Computed values

compound, symmetry, system, expt., functional, remark, result
NaY2Rh2O7, Cmc21, (100) surface, -, r2SCAN+rVV10, -, surface energy 1.41 J/m²
Ge₅Te₂S₈(110) surface, No. 81, -, -, r2SCAN, perhaps lowered by a distortion, surface energy 0.20 J/m²
AgCuReCl₆(001) surface, No. 4, slab: large, -, the study of adsorption in HSE06 (starting from r2SCAN+rVV10's structures), -, adsorption energy of CO by HSE06 -0.68 eV
Y₃ScSb₄, No. 221, hydrogen interstitial, -, r2SCAN+rVV10, -, binding energy of one added H atom -0.98 eV; volume that one added H atom takes up 0.8 Å³; change of the cell's net moment with one H atom added 0.00 μB
NaOsO₃, No. 11, -, -, r2SCAN, -, volume 10.8 Å³ per atom
Zn₃Se₂S, No. 9, -, -, DD-r2SCANH with spin-orbit coupling, -, excess of the least direct gap over the band gap by DD-r2SCANH 0.00 eV
Mn7Pd9, I4/mmm, -, -, r2SCAN, -, net magnetic moment 0.28 μB per atom
Y₁₂RuGe₈Si₃, No. 38, -, -, HSE06, -, calculated band gap 0.00 eV
magnesium orthogermanate, No. 91, -, Mg2GeO4 (Fd-3m): volume 10.01 Å³/atom (diffraction), r2SCAN, -, volume 10.3 Å³ per atom
Nd₆Zn₅, No. 71, -, -, r2SCAN+rVV10, 4f moments left out, net magnetic moment 0.00 μB per atom
In₈Ga₃N₁₁, No. 4, -, -, a fit to the RPA's screening (on r2SCAN's bands), -, inverse range of the screening 1.31 Å⁻¹
AgGaSi₃H₂Cl₃, No. 2, -, -, HSE06, -, calculated band gap 2.86 eV
LaTeF, No. 129, -, -, r2SCAN+rVV10, -, bulk modulus 75 GPa
MgSc₈SiS₁₀, No. 2, -, -, r2SCAN, -, bulk modulus 76 GPa
VW₄Ge₃(110) surface, No. 140, -, -, r2SCAN, -, work function 4.73 eV
Ba2Zr2O5, P4/mmm, -, -, r2SCAN, -, net magnetic moment 0.00 μB per atom
B5As3S3, Pna21, (230) surface, -, r2SCAN+rVV10, -, surface energy 1.08 J/m²
Rh₆GeSiAs₂, No. 38, -, -, PBEsol, -, net magnetic moment 0.00 μB per atom
In6AlAs7, Cm, -, -, HSE06, -, calculated band gap 0.71 eV
SnV₁₆S₂₄, No. 2, -, -, PBEsol, -, largest atomic moment 1.25 μB; magnetisation 0.00 T; size of the spin polarisation at Fermi level 1 %; lead of parallel spins over the best other order -39 meV per magnetic atom
Ba₃SrTi₄O₁₂(310) surface, No. 107, -, -, r2SCAN, -, surface energy 1.17 J/m²
zinc tantalate, No. 162, -, -, r2SCAN, -, bulk modulus 152 GPa
Os₃Ir(202̄1) surface, No. 194, -, -, r2SCAN, -, work function 5.33 eV
4Hb-TaS2, P63/mmc, -, "TaS2 (trigonal): density 7.1 g/cm³ (powder, pyknometric)", r2SCAN+rVV10, -, density 7.01 g/cm³; energy above competing phases -8 meV/atom; states at Fermi level 0.41 per eV per atom